Simulation summary

Na4BrF3 (space group Pm-3m, #221)
functional: LDA
computed band gap: 4.8 eV

Cu3Au-type Ni3Sn, +1.6% uniaxial strain along [001], other dimensions held
functional: HSE06
computed band gap: 0.0 eV
experiment: unstrained Ni3Sn (P63/mmc): band gap 0 eV (a metal, no gap)

BaPdAgGa (space group R3m, #160)
functional: HSE06
B_0: 48 GPa

NbTiSi4 (space group C2/m)
functional: HISS
DOS within ~0.2 eV of E_F: 0.293 states/eV per atom
G_Hill: 126.3 GPa
modulus of elasticity (Hill average): 306.9 GPa
isotropic Poisson ratio (VRH): 0.215
v_L (polycrystal): 8.338 km/s
polycrystalline shear wave velocity: 5.023 km/s

ZrGaAl2 (space group I4/mmm)
functional: PBEsol
electrical resistivity at 300 K: 12 μΩ cm

MoZr2Se3Te3 (space group Cm)
functional: r2SCAN+rVV10
remark: not the ground state
magnetic moment: 0.3 μ_B/atom

Rb4H2O2BrCl (space group Pm)
functional: EV93
computed band gap: 4.1 eV

Li2O (space group P42/mnm), +1% biaxial strain in the (001) plane
functional: PBEsol
mean atomic volume: 10 Å³/atom
experiment: unstrained Li2O (Fm-3m): volume 8.18 Å³/atom (diffraction)

Cs2Cd2SSe2 (space group C2/m), +2% biaxial strain in the (100) plane
functional: HSE06
unit-cell parameter a: 14.52 angstrom
unit-cell parameter b: 4.542 angstrom
unit-cell edge length c: 8.989 angstrom
ρ: 4.586 g/cm3
average nearest-neighbour interatomic distance: 2.824 angstrom
minimum distance from S to its nearest neighbors: 2.492 angstrom

Ti3MnFe2 (space group P4/mmm, #123), at 8 GPa
functional: WC
computed band gap: 0.0 eV

CaVZnF6 (space group P312, #149), +3.6% biaxial strain in the (0001) plane, other dimensions held
functional: CAM-B3LYP
computed band gap: 6.1 eV

Ti4TaC4 (space group I4/m, #87)
functional: GFN1-xTB (tight binding)
min. optical phonon freq. at Γ (imag. as negative): 127.1 cm-1

HfTiN2O (space group I4mm, #107)
functional: SCAN+rVV10
mean atomic volume: 15 Å³/atom

VPt (space group P4/mmm, #123), +4.5% biaxial strain in the (100) plane, other dimensions held
functional: PET-OMat-S (machine-learned potential)
min. optical phonon freq. at Γ (imag. as negative): 119.3 cm-1

TaV4CN4 (space group P3m1)
functional: rSCAN
DOS within ~0.2 eV of E_F: 0.402 states/eV per atom

MoCu2 (space group I4/mmm, #139)
functional: PET-OMat-S (machine-learned potential)
mean atomic volume: 13 Å³/atom